Calculated properties

| Formula | Symmetry | System | Theory | Remark | Result | lab value |
|---|---|---|---|---|---|---|
| orthorhombic Ag$_{7}$Ni | Fmmm | - | mBEEF | - | average DOS within approximately ±0.4 eV of the Fermi level 0.416 states/eV per atom | - |
| rhombohedral TiHf$_{6}$C$_{7}$ | R$\bar{3}$m | neutral C vacancy (V$_{C}$) (site 1 of 4), relative to the pure elements, supercell of 42 atoms | r²SCAN+SOC | doubtful: it includes the strain energy of another functional's geometry | formation energy 1.0 eV | - |
| NbWMo3 | I4mm | - | r²SCAN | - | calculated electronic band gap 0.0 eV | - |
| monoclinic ordered Sn$_{0.5}$Ge$_{0.5}$Se$_{0.5}$Te$_{0.5}$ | Pm | sheet, 1-layer slab | r²SCAN+rVV10 | doubtful | ionisation energy 4.1 eV | - |
| V2Pt | Fmmm | (001) surface, 11.7 Å film | r²SCAN | - | surface formation energy 3.5 J/m² | - |
| monoclinic HfBa$_{2}$Te$_{4}$ | P2$_{1}$/m | neutral Ba vacancy (V$_{Ba}$) (site 2 of 2), calculated in a cell of 28 atoms | HSE06 | - | calculated maximum bandgap in the neighbourhood of the Fermi energy 2.132 eV; calculated occupied-unoccupied gap 0.000 eV | - |
| trigonal GaMn$_{8}$Zr$_{3}$ | P3m1 | neutral Zr vacancy (V$_{Zr}$) (next to 12 Mn and 4 Zr), calculated in a cell of 36 atoms | r²SCAN | doubtful | average DOS within approximately ±0.4 eV of the Fermi level 0.953 states/eV per atom; spin polarization P close to the Fermi level -4.54 % | - |
| trigonal Nb$_{2}$TiPtS$_{8}$ | P3m1 | Zr substitutional on Nb (Zr$_{Nb}$) (site 2 of 2), sublattice concentration 1/8 | vdW-DF | - | average DOS within approximately ±0.4 eV of the Fermi level 0.372 states/eV per atom | - |
| rhombohedral Al$_{2}$NiSr | R$\bar{3}$m | - | LDA | doubtful: it includes the strain energy of another functional's geometry | ΔH$_{f}$ -0.4 eV atom⁻¹ | - |
| monoclinic InCu$_{3}$Au$_{4}$ | C2/m | neutral Au antisite on the In site (Au$_{In}$), calculated in a cell of 32 atoms | r²SCAN | - | avg. 1NN radial relaxation around the defect (+ outward, − inward) -0.018 angstrom; largest host-atom relaxation distance 0.057 angstrom | - |
| monoclinic ordered In$_{0.5}$Ga$_{0.5}$N | Pc | - | DD-RSH-CAM | - | calculated maximum bandgap in the neighbourhood of the Fermi energy 1.793 eV; calculated occupied-unoccupied gap 1.793 eV | In0.5Ga0.5N (alloy, wurtzite, P63mc): band gap = 1.75 eV (film, 295 K, optical absorption) |
| rhombohedral PtN$_{2}$O$_{2}$ | R$\bar{3}$m | Ag substitutional on Pt (Ag$_{Pt}$), sublattice concentration 1/7 | optB88-vdW | doubtful: the moment doesn't fit the electron count, so bands are partly filled on this k-mesh | total spin moment per cell 2.317 Bohr magnetons; max. atomic spin moment m$_{s}$ 0.511 Bohr magnetons | - |